K2CuP2O7 (P-421m): calculated and measured properties

Volume. Calculations give 14.59 Å³/atom with r²SCAN+rVV10, 14.87 Å³/atom with r²SCAN+U and 14.88 Å³/atom with r2SCAN meta-GGA. Measurements give 14.76 Å³/atom (100 K, diffraction).